formula  space group  case  functional  remark  result  experimental value
Ge₂Si₅  Cm, No. 8  neutral germanium monovacancy (V_{Ge}) (site 3 of 4), in the silicon-rich limit, using a cell of 42 atoms  PBEsol  doubtful  defect formation energy 2.96 eV  -
SnGeSeTe  Pmc2₁, No. 26  two-dimensional (2D) nanosheet, 3 ML  PBEsol  -  theoretical band gap 0.56 eV  -
wurtzite-derived ZnSiN₂  -  bismuth-for-silicon substitution (Bi_{Si}), sublattice concentration 1/8  PBE  -  lattice constant a 5.409 Å; lattice constant b 6.378 Å; lattice constant c 5.159 Å; mean distance from the doped site to its 4 nearest neighbours 2.187 Å; change in volume per atom 5.438 %  -
TiTaGe₂Si₂  C2, No. 5  -  r2SCAN  -  energy of formation -0.36 eV per atom  -
Ni₃Sn₂Sb₂  C2/m, No. 12  (001) facet, slab thickness = 15.3 Å  LDA  -  work function 4.60 eV  -
Al2Cu  Immm  (110) surface, 9.0 Å film  PBE  -  work function 4.03 eV  -
ordered GaSb₀.₇₅As₀.₂₅  P4̄3m, No. 215  -  PET-OMat-S (machine-learned potential)  -  volume 28.4 Å³ per atom  -
SnS2  I-42d  (110) surface, 11.7 Å film  MS2  doubtful: it includes the strain energy of another functional's geometry  surface energy 0.60 J/m²  -
W₂Mo₃Si₃  C2/c, No. 15  germanium-for-silicon substitution (Ge_{Si}) (next to 4 Mo, 2 Si and 4 W), sublattice concentration 1/12  r2SCAN  -  density of states within about 0.4 eV of the Fermi level 0.553 states/eV per atom  -
GeTiO₄  P4̄2₁m, No. 113  niobium-for-titanium substitution (Nb_{Ti}), sublattice concentration 1/4  AM05  doubtful: it includes the strain energy of another functional's geometry  substitution energy 1.83 eV  -
BaGa2As2  P21/c  -  PET-OMat-S (machine-learned potential)  -  volume 26.9 Å³ per atom  volume 25.62 Å³/atom (200 K, diffraction)
NaBiTiSnO6  R3  -  MACE-MPA-0 (machine-learned potential)  -  volume 12.7 Å³ per atom  -